HfTa2NbO8 in Imm2, +1.6% biaxial strain in the (100) plane
functional: MACE-MPA-0 (machine-learned potential)
V/N: 12.5 Å³/atom

MgCo₇O₈ in P3m1, -0.75% strain applied along the [0001] axis
functional: rigid-ion Morse (force field)
remark: not the ground state
V/N: 12.0 Å³/atom

Sc₂In₃AlN₆ in Pmm2, P = 8 GPa
functional: PET-MAD-S 1.6 (machine-learned potential)
V/N: 11.1 Å³/atom

W3MoTe8 in Pmm2, +3% biaxial strain in the (010) plane
functional: rev-vdW-DF2
V/N: 26.6 Å³/atom

cubic silicon diphosphide
functional: MACE-MPA-0 (machine-learned potential)
V/N: 15.8 Å³/atom
experiment: volume 15.36 Å³/atom (diffraction)

ZrAg in R-3m
functional: rVV10
V/N: 20.6 Å³/atom
experiment: ZrAg (P4/nmm): volume 19.85 Å³/atom (diffraction)

NaLi₂CuTiSe₄ in P-42m, P = 1 GPa
functional: CHGNet 0.3.0 (machine-learned potential)
V/N: 24.1 Å³/atom

CdHg3Te4 in Cm
functional: DFT (PBE)
V/N: 37.1 Å³/atom

SrPdGa₃ in Cmcm, +3% strain applied along the [100] axis
functional: SevenNet-l3i5 (machine-learned potential)
remark: doubtful: it relaxed to a cell whose proportions differ from the given one's by over 8%
V/N: 21.2 Å³/atom

lanthanum copper oxysulfide (LaCuOS) in P4/nmm
functional: DFT (r2SCAN)
V/N: 16.9 Å³/atom
experiment: volume 17.00 Å³/atom (diffraction)

ilmenite-type manganese metagermanate in R-3, -2% strain applied along the [0001] axis
functional: rigid-ion Morse (force field)
V/N: 10.4 Å³/atom
experiment: unstrained MnGeO3 (Pbca): volume 12.07 Å³/atom (diffraction)

Sr₂NbPbO₆ in P4/mmm
functional: DFT (PBEsol)
V/N: 14.6 Å³/atom

Ti₂TaRu₃Ge₃ in Amm2
functional: DFT (PBE)
V/N: 15.3 Å³/atom

BST50 (BaSrTi₂O₆) in P4/mmm
functional: PET-OMat-S (machine-learned potential)
V/N: 12.7 Å³/atom

SrGa₂TiO₆ in P4/mmm
functional: MACE-MPA-0 (machine-learned potential)
V/N: 11.2 Å³/atom

TaNbC₂ in P-6, P = 2.5 GPa
functional: DFT (PBE)
V/N: 12.1 Å³/atom

TiWO₅ in Pm, P = 2.5 GPa
functional: DFT (r2SCAN)
V/N: 11.8 Å³/atom

ScInN2 in Pna21
functional: DFT (r2SCAN)
V/N: 15.0 Å³/atom

GeBi2Te4 in I-4m2
functional: optB88-vdW
V/N: 35.0 Å³/atom
experiment: GeBi2Te4 (R-3m): volume 29.61 Å³/atom (diffraction)

c-boron phosphide
functional: PBE+D3
V/N: 11.6 Å³/atom
experiment: volume 11.77 Å³/atom (diffraction)

strontium zinc tungstate (Sr₂ZnWO₆) in Fm-3m, P = 2 GPa
functional: DFT (PBE)
V/N: 12.8 Å³/atom
experiment: Sr2ZnWO6 (Fm-3m) at ambient pressure: volume 12.59 Å³/atom (diffraction)

AsPTe₃ in C2/m
functional: r2SCAN+rVV10
V/N: 28.2 Å³/atom

Ba3In2O3S3 in Imm2
functional: DFT (r2SCAN)
V/N: 23.5 Å³/atom

In2GaAlAs4 in Pm
functional: SevenNet-0 (machine-learned potential)
V/N: 26.6 Å³/atom

CdZn₂Te₃ in P6₃mc
functional: Stillinger-Weber (force field)
V/N: 30.1 Å³/atom

NaLiTa2S6 in Cmmm
functional: DFT (r2SCAN)
V/N: 20.3 Å³/atom

SnSiO₄ in P2₁
functional: MACE-MPA-0 (machine-learned potential)
V/N: 15.7 Å³/atom

W₄MoN₅ in Cm, P = 4 GPa
functional: DFT (r2SCAN)
V/N: 10.1 Å³/atom

Pt6GeSi2 in P31m, +0.75% biaxial strain in the (0001) plane
functional: r2SCAN+rVV10
V/N: 15.1 Å³/atom

Fe3Co2Ni2 in Cm
functional: EAM (force field)
V/N: 11.4 Å³/atom

CSi₇ in P-4m2
functional: DFT (r2SCAN)
V/N: 17.4 Å³/atom

CsCl-type CsBr in Pm-3m
functional: DFT (PBE)
V/N: 42.2 Å³/atom